{"compound": "ZnO", "space_group": "P6_3mc", "method": "DFT-PBE", "average volume per atom [Å³/atom]": 12}
{"compound": "Sc3PSe7", "space_group": "R3m", "system": "external pressure of 4 GPa", "method": "DFT-PBE", "average volume per atom [Å³/atom]": 24}
{"compound": "ZrTaSi2", "space_group": "Pmmn", "method": "DFT-PBEsol", "average volume per atom [Å³/atom]": 17}
{"compound": "LaPd5", "space_group": "P6/mmm", "system": "-1.5% biaxial strain in the (0001) plane", "method": "DFT-PBE", "average volume per atom [Å³/atom]": 18, "experiment": "unstrained LaPd5 (P6/mmm): volume = 17.97 Å³/atom (diffraction)"}
{"compound": "AlB5N6", "space_group": "R3", "system": "external pressure of 4 GPa", "method": "CHGNet 0.3.0 (machine-learned potential)", "average volume per atom [Å³/atom]": 7}
{"compound": "LiNaO", "space_group": "P4/nmm", "system": "(001) plane strained biaxially by -0.8%", "method": "MACE-MPA-0+D3(BJ) (machine-learned potential)", "average volume per atom [Å³/atom]": 10}
{"compound": "MgSn2ZnTe4", "space_group": "Pm", "system": "external pressure of 3 GPa", "method": "PET-OMat-S (machine-learned potential)", "average volume per atom [Å³/atom]": 31}
{"compound": "PrAlSn", "space_group": "I4_1md", "system": "(001) plane strained biaxially by -1.5%", "method": "SevenNet-0 (machine-learned potential)", "average volume per atom [Å³/atom]": 26}
{"compound": "MgAu3", "space_group": "Pm-3m", "method": "EAM (force field)", "average volume per atom [Å³/atom]": 18, "experiment": "MgAu3 (Cmcm): volume = 16.92 Å³/atom (diffraction)"}
{"compound": "GaYSb2", "space_group": "P3m1", "method": "MACE-MPA-0 (machine-learned potential)", "average volume per atom [Å³/atom]": 35}
{"compound": "Ru3Cu2NiAl6", "space_group": "Cmmm", "method": "DFT-PBEsol", "average volume per atom [Å³/atom]": 13}
{"compound": "LuRu3Si2", "space_group": "P6/mmm", "method": "DFT-PBEsol", "average volume per atom [Å³/atom]": 15}
{"compound": "AsAlO3", "space_group": "R3m", "system": "external pressure of 1.5 GPa", "method": "DFT-PBE", "average volume per atom [Å³/atom]": 12}
{"compound": "AgSbTi2O6", "space_group": "R3", "system": "(0001) plane strained biaxially by -2.25%", "method": "LDA+U", "remark": "doubtful: it relaxed to a cell whose proportions differ from the given one's by over 8%", "average volume per atom [Å³/atom]": 12}
{"compound": "Mo7Ag", "space_group": "C2/m", "system": "+1% biaxial strain in the (001) plane", "method": "EAM (force field)", "average volume per atom [Å³/atom]": 16}
{"compound": "NaSb3O9", "space_group": "P6/mmm", "method": "DFT-PBEsol", "average volume per atom [Å³/atom]": 15}